Calculated properties

Crystal; Symmetry; Theory; Bulk elastic modulus [GPa]; observed
cubic lithium fluoride; #225; r2SCAN+D3; 82; bulk modulus 65 GPa (isothermal, static compression)
rock-salt TaC; Fm-3m; r²SCAN; 341; bulk modulus 330 GPa
fcc iridium; #225; rVV10; 321; bulk modulus 326 GPa (powder, synchrotron XRD in diamond anvil cell)
β-iron monoboride; #62; optB86b-vdW; 296; bulk modulus 248 GPa (powder, X-ray diffraction in a diamond anvil cell to 24 GPa)
zinc-blende GaSb; F-43m; r2SCAN+rVV10, Reuss's bound at 300 K; 54; bulk modulus 56 GPa (zincblende)
iron orthosilicate olivine; -; PBE+U; 119; bulk modulus 138 GPa (α, 298 K, adiabatic)
beta-gallium(II) sulfide; -; r2SCAN+D4, Reuss's bound, as under hydrostatic pressure; 28; bulk modulus 37 GPa
B2 thallium bromide; -; MS2; 25; bulk modulus 22.46 GPa